DFT results

- Ga3AlPAs3 [#25], (001) plane strained biaxially by +1%: PBEsol (remark: doubtful) ε(0) 14.1
- Cs2Li2SeTe [#99]: r2SCAN ε(0) 9.0
- scheelite-type BaWO4 [I41/a], at 1.5 GPa: PBEsol ε(0) 9.2; vs experiment: BaWO4 (I41/a) at ambient pressure: static permittivity = 8.4 (powder, microwave permittivity measurement)
- YScAl2N4 (yttrium scandium aluminum nitride) [#12]: PBEsol ε(0) 36.2
- Cs3LaSc2S6 (cesium lanthanum scandium sulfide) [#8]: PBEsol ε(0) 15.4
- LiPbTeF [#129], at p = 6 GPa: PBEsol (remark: doubtful) ε(0) 28.6
- gamma-TaNO: r2SCAN ε(0) 34.4
- Th2N2Se [P-3m1], -1% uniaxial strain along [1-100]: r2SCAN ε(0) 21.4
- ScY3Ga2N6 (scandium yttrium gallium nitride) [#156]: PBEsol (remark: doubtful) ε(0) 14.6
- K4SSe [#123]: PBEsol ε(0) 6.2
- SrZrBi2O8 (strontium zirconium bismuth oxide) [#12]: r2SCAN (remark: doubtful) ε(0) 26.7
- Ga2SeS2 [#44]: PBEsol (remark: doubtful) ε(0) 10.6